Simulation summary

Calculations on CuSc2C2 (space group C2/m, #12) (-3% uniaxial strain along [001]) with PBEsol yield an average volume per atom of 13.1 Å^3/atom.
Calculations on Pd7Zr (space group Fm-3m, #225) (at 3 GPa) with PBEsol yield an average volume per atom of 14.9 Å^3/atom.
With MACE-MPA-0 (machine-learned potential), we obtain for Al2In4NSb5 (space group Pm, #6) an average volume per atom of 29.9 Å^3/atom.
Calculations on Ga2NbTi2 (space group P4/mbm, #127) with HSEsol yield an average volume per atom of 15.8 Å^3/atom.
Calculations on Rh8Ga (space group I4/mmm) with r2SCAN yield an average volume per atom of 13.8 Å^3/atom.
With PBEsol, we obtain for AuRh8 (space group I4/mmm, #139) (-3% biaxial strain in the (001) plane) an average volume per atom of 13.6 Å^3/atom.
Calculations on Bi2AgF8 (space group C2/m, #12) (at 10 GPa) with PBEsol yield an average volume per atom of 11.9 Å^3/atom.
With LDA, we obtain for Heusler AlRu2Ti (space group Fm-3m, #225) an average volume per atom of 13.4 Å^3/atom.
Calculations on Co10VTa5 (space group Immm, #71) (+1.5% biaxial strain in the (001) plane) with r2SCAN (remark: doubtful: it relaxed to a cell whose proportions differ from the given one's by over 8%) yield an average volume per atom of 13.2 Å^3/atom.
With r2SCAN+D3(BJ), we obtain for CH7N7O4 (space group Pc, #7) (at 4.5 GPa) an average volume per atom of 7.7 Å^3/atom. Measurements on CH7N7O4 (Pc) at ambient pressure find a volume of 9.59 Å³/atom (293 K, diffraction).
Calculations on TiNaS2 (space group P-3m1, #164) (at 10 GPa) with revTPSS yield an average volume per atom of 16.0 Å^3/atom. When TiNaS2 (R-3m) at ambient pressure is measured, the volume is 17.87 Å³/atom (diffraction).
With PBEsol, we obtain for Al4GaAs4Sb (space group Imm2, #44) (+0.75% biaxial strain in the (001) plane) an average volume per atom of 24.2 Å^3/atom.
Calculations on TiPdAl (space group P63/mmc) with optB88-vdW yield an average volume per atom of 15.3 Å^3/atom.
With r2SCAN+D3(BJ), we obtain for Ta2WS4Se2 (space group P-6m2, #187) an average volume per atom of 20.3 Å^3/atom.
With PET-OMAD-S (machine-learned potential), we obtain for Al5InP2As4 (space group P3m1, #156) (at 1 GPa) an average volume per atom of 22.5 Å^3/atom.
With EAM (force field), we obtain for Cu4Al3 (space group I4/mmm, #139) (-0.5% uniaxial strain along [001]) an average volume per atom of 13.6 Å^3/atom.
Calculations on rhombohedral Bi (space group R-3m) (+2% biaxial strain in the (10-10) plane) with PBEsol yield an average volume per atom of 35.1 Å^3/atom. Experiment gives unstrained Bi (R-3m) a volume of 35.38 Å³/atom (diffraction).
With TM, we obtain for Pd2ZrMg (space group P4/mmm, #123) an average volume per atom of 16.9 Å^3/atom.
With PBEsol, we obtain for CoInS2 (space group P63/mmc, #194) an average volume per atom of 18.1 Å^3/atom.
Calculations on Zn6MgTe7 (space group R3m, #160) (+0.75% biaxial strain in the (11-20) plane) with PET-OMat-S (machine-learned potential) yield an average volume per atom of 30.5 Å^3/atom.
Calculations on Ta3RhFe2Al3 (space group P-62m) with PBEsol yield an average volume per atom of 14.4 Å^3/atom.
Calculations on NbAlCa2O6 (space group Fm-3m, #225) with r2SCAN yield an average volume per atom of 11.3 Å^3/atom.
Calculations on CuZr2AsP (space group P3m1, #156) (at 5 GPa) with r2SCAN+SOC yield an average volume per atom of 16.7 Å^3/atom.
With r2SCAN, we obtain for PdSc5Si4 (space group P4/mmm, #123) an average volume per atom of 17.9 Å^3/atom.
With vdW-DF-C09, we obtain for Ga6P2AsSb3 (space group P3m1) an average volume per atom of 25.4 Å^3/atom.
With HSE06, we obtain for CrV3P4 (space group Pm) an average volume per atom of 12.6 Å^3/atom.
Calculations on C18H12AuS12 (space group P-1, #2) with HSE06+D3(BJ) yield an average volume per atom of 12.6 Å^3/atom. In the lab, it shows a volume of 13.08 Å³/atom (300 K, diffraction).
Calculations on SnTiSe4 (space group P-42c) (at 4.5 GPa) with r2SCAN yield an average volume per atom of 25.8 Å^3/atom.
With vdW-DF3-opt2, we obtain for CS2 (space group Pnma, #62) (at 2 GPa) an average volume per atom of 21.1 Å^3/atom.
With PBEsol, we obtain for Ni4Pt2Mn (space group C2/m, #12) an average volume per atom of 12.2 Å^3/atom.
With HSE06, we obtain for As4GeS8 (space group F-43m, #216) (at 1.5 GPa) an average volume per atom of 21.8 Å^3/atom.
Calculations on Cu2NiTi (space group P21/m, #11) (-0.5% biaxial strain in the (001) plane) with r2SCAN yield an average volume per atom of 12.3 Å^3/atom.